First-principles data

| formula | space group | functional | volume [Å³ per atom] | lab value |
|---|---|---|---|---|
| Na1 Nb2 O6 Rb1 | R3 | r2SCAN+rVV10 | 12.9 | - |
| Cd1 Cs1 O12 S3 Sb1 | P63 | DFT-PBEsol | 16.6 | - |
| Br6 Hg1 Tl4 | P4/mnc | r2SCAN+rVV10 | 31.0 | volume = 32.29 Å³/atom (diffraction) |
| CsTaF6 | Cmmm | DFT-r2SCAN | 19.2 | - |
| Al1 O2 Tl1 | R-3c | DFT-r2SCAN | 14.9 | Al1 O2 Tl1 (R-3m): volume = 14.90 Å³/atom (diffraction) |
| Au1 F6 Hg2 Ta1 | P-31m | r2SCAN+rVV10 | 15.4 | - |
| delafossite AgScO2 | R-3m | DFT-r2SCAN | 13.8 | - |
| SrTa2Cl12 | I-42d | r2SCAN+rVV10 | 31.5 | - |
| Mo1 O7 Se2 | C2 | r2SCAN+rVV10 | 14.9 | - |
| ordered Rb0.5K0.5Se | P-62m | r2SCAN+rVV10 | 36.1 | - |
| Zr5AgSn3 | P63/mcm | DFT-r2SCAN | 21.7 | - |
| B2 Mo1 O6 | Cm | r2SCAN+rVV10 | 12.3 | - |